First-principles data

r²SCAN predicts that rhombohedral Zn9MgCa2 (R-3m, No. 166) has a V/N of 17.7 A^3/atom.

When Hg3S2ICl (C2/m) is measured, the volume is 27.56 Å³/atom (diffraction). r2SCAN+rVV10 gives Hg3S2ICl (C2/m) a V/N of 28.2 A^3/atom.

r2SCAN+rVV10 gives triclinic C24H28B2N4Ni (P-1, No. 2) a V/N of 9.0 A^3/atom.

r²SCAN predicts that hexagonal V3AsTe3 (P6_3/m, No. 176) has a V/N of 24.3 A^3/atom.

r²SCAN gives trigonal ScLi3F6 (P-3c1, No. 165) a V/N of 10.3 A^3/atom.

r²SCAN gives orthorhombic CaKH3 (Pnma, No. 62) a V/N of 17.5 A^3/atom.

r²SCAN predicts that tetragonal ZnPd4Sr2Si3 (P-4m2, No. 115) has a V/N of 18.7 A^3/atom.

r2SCAN+rVV10 predicts that hexagonal K3Po2S (P-62m, No. 189) has a V/N of 39.5 A^3/atom.

r²SCAN predicts that K5NbO5 (C2/c) has a V/N of 18.5 A^3/atom.

r2SCAN+rVV10 predicts that monoclinic PaPb3Na2Se6 (C2/m, No. 12) has a V/N of 27.6 A^3/atom.

r²SCAN predicts that rhombohedral Pb8InCs5 (R-3m, No. 166) has a V/N of 44.9 A^3/atom.

r²SCAN predicts that monoclinic In3Nb4Ti2C3 (C2/c, No. 15) has a V/N of 15.5 A^3/atom.